First-principles data

the ScGaAl2P4(110) surface [P4/mmm] (12.9 Å slab) was studied in DFT-LDA, where its DOS within ~0.2 eV of EF equals 0.356 states/eV per atom. Within r²SCAN, oP10-FeB4 (remark: doubtful) is found to have a DOS within ~0.4 eV of EF of 0.254 states/eV per atom. Within WC, the ordered AlP0.5Sb0.5(11-20) surface [R3m] (6.2 Å slab) is found to have a work function Φ of 5.2 eV. Within DFT-LDA, the ordered Sn0.25Si0.75C(11-20) surface [P3m1] (4.8 Å slab) (remark: doubtful: it includes the strain energy of another functional's geometry) is found to have a surface energy γ of 2.7 J/m^2. Within HSEsol, a neutral Al vacancy in Cu2GaAlO4 [P-3m1] (32-atom cell) is found to have a calculated maximum gap around the Fermi energy of 1.287 eV, a calculated E_LUMO − E_HOMO of 0.000 eV, a total spin moment per cell of 3 Bohr magnetons and a largest local spin magnetic moment μ_spin of 0.264 Bohr magnetons. In the lab, undoped CuAl0.5Ga0.5O2 (alloy, R-3m) shows a band gap of 2.84 eV (optical absorption). the 2H-SiC(11-20) surface (9.2 Å slab, dangling bonds saturated with H) was studied in GGA-PBEsol, where its distance between the slab's top and bottom atomic planes, not counting H equals 7.678 Å and its closest contact distance among atoms other than hydrogen equals 1.874 Å. Within SCAN, Cl substituting for O (4-fold site) in SrRuO3 [Imma] (16.7% Cl) is found to have a DOS within ~0.4 eV of EF of 0.731 states/eV per atom, a total spin moment per cell of 0.000 Bohr magnetons and a largest local spin magnetic moment μ_spin of 0.000 Bohr magnetons. Within GGA-PBEsol, the In4O3Te3(010) surface [Cm] (4.2 Å slab) is found to have a conduction band minimum below the vacuum level of 4.2 eV. Within rev-vdW-DF2, the Br(Se) defect (next to 2 Sn and 1 V) in VSnSe4 [P2/m] (6.25% Br substitution) (remark: doubtful) is found to have a doped-site bond distance d_avg, averaged over the 3 nearest neighbours of 2.857 Å. the ordered In0.5Al0.5As0.5Sb0.5(11-20) surface [R3m] (3.9 Å slab) was studied in DFT-LDA, where its surface energy γ equals 0.4 J/m^2. ordered Al0.5In0.5N [Cm] was studied in PET-OMat-S (machine-learned potential), where its formation enthalpy equals -0.7 eV per atom. the B1 HfN(001) surface (20.4 Å slab) was studied in r²SCAN, where its work function Φ equals 2.1 eV. When HfN (Fm-3m) is measured, the work function is 3.7 eV. the Sc2InN3(001) surface [Immm] (14.5 Å slab) was studied in GGA-PBE, where its conduction band minimum below the vacuum level equals 3.3 eV. Within SevenNet-l3i5 (machine-learned potential), the NbMoB4(11-20) surface [P6/mmm] (4.6 Å slab) is found to have a surface energy γ of 1.8 J/m^2. the orthorhombic ZnGeN2(010) surface (16.2 Å slab) was studied in HSE06@PBE, where its calculated band gap equals 2.8 eV. Experiment gives ZnGeN2 (Pna21) a band gap of 3.4 eV (vapor-liquid-solid grown, photoluminescence). CoNiGeSi [P4mm] was studied in optB88-vdW, where its average electron speed at the Fermi level equals 3.655 10⁵ m/s. Within RPBE, the Sc4AlInN6(010) surface [Cmmm] (6.7 Å slab) (remark: doubtful: it includes the strain energy of another functional's geometry) is found to have a surface energy γ of 0.8 J/m^2. Pt was studied in WC, where its DOS within ~0.4 eV of EF equals 1.486 states/eV per atom. Within DFT-LDA, the CoPtSi4(11-20) surface [R-3m] (5.8 Å slab) is found to have a calculated band gap of 0.0 eV. Within PET-MAD-S 1.6 (machine-learned potential), the wurtzite CdSe(10-10) surface [P6_3mc] (18.7 Å slab) is found to have a surface energy γ of 0.3 J/m^2. A 2D form of MnPS3 [C2/m] (number of layers: 2) was studied in rev-vdW-DF2 (remark: not the ground state), where its net magnetic moment μ equals 1.0 Bohr magnetons per atom. Within GGA-PBEsol, PdSn4 [Ccce] is found to have a formation enthalpy of -0.3 eV per atom. Experiment gives it a formation enthalpy of -135 kJ/mol. Within r2SCAN+rVV10, a neutral Se vacancy (6-fold site) in rhombohedral Sb2Se3 [R-3m] (35-atom cell) (remark: doubtful) is found to have a total spin moment per cell of 0.010 Bohr magnetons. Ba2ZrSnO6 [P4/mmm] was studied in DFT-LDA (remark: doubtful), where its mh* (harmonic average over directions) equals 1.087 m_0.